Ag(C6H6)(ClO4) (Cmcm): calculated and measured properties

Volume: expt.: 10.25 Å³/atom (78 K, diffraction) | calculated: r2SCAN+rVV10 9.81 Å³/atom